Calculated properties

Compound  Space group  measured  Method  Remark  ΔH<sub>f</sub> [eV/atom]
B2 ScRh  Pm-3m  formation enthalpy = -189 kJ/mol, or -0.979 eV/atom  r2SCAN+rVV10  -  -1.1
Ca2AlTaO6  P21/c  -  RPBE  -  -2.9
BaB6  Pm-3m  formation enthalpy = -79.6 kcal/mol (298 K)  r2SCAN-L  -  -0.5
Fe2MnGa  Fm-3m  -  PBE0  -  0.0
iron digermanide  I4/mcm  -  HSEsol  -  0.0
PrScO3  Pnma  -  LAK  -  -3.8
cobaltous fluoride  P4<sub>2</sub>/mnm  formation enthalpy = -692 kJ/mol (single crystal, 298 K)  revPBE+D3  D3 may have made this false  -1.6
tungsten(IV) chloride  C2/m  formation enthalpy = -448 kJ/mol, or -0.929 eV/atom (298 K)  DFT (PBEsol)  -  -0.9
K<sub>2</sub>EuSiSe<sub>5</sub>  P2<sub>1</sub>/c  -  rev-vdW-DF2  -  -1.1
CrB-type HfPt  -  formation enthalpy = -226 kJ/mol (experimental value quoted from Gachon et al.)  PET-MAD (a learned potential that was trained on r2SCAN), at its own relaxed structure and not DFT's  -  -1.2
Ni<sub>3</sub>Sn<sub>4</sub>  C2/m  formation enthalpy = -168 kJ/mol, or -0.2487 eV/atom (solution calorimetry in liquid tin)  optB88-vdW  -  -0.2
alpha-trizinc diphosphide  -  formation enthalpy = -160 kJ/mol (298 K, thermochemical tables)  revPBE  -  -0.2
benitoite (BaTiSi<sub>3</sub>O<sub>9</sub>)  -  -  MS2  -  -3.0
9R-barium ruthenium trioxide  R-3m  -  LAK  -  -2.1
rocksalt potassium iodide  -  formation enthalpy = -78.3 kcal/mol (NaCl type, 298 K)  DFT (PBE)  -  -1.5
C15 LuFe2  Fd-3m  -  BLYP  -  -0.2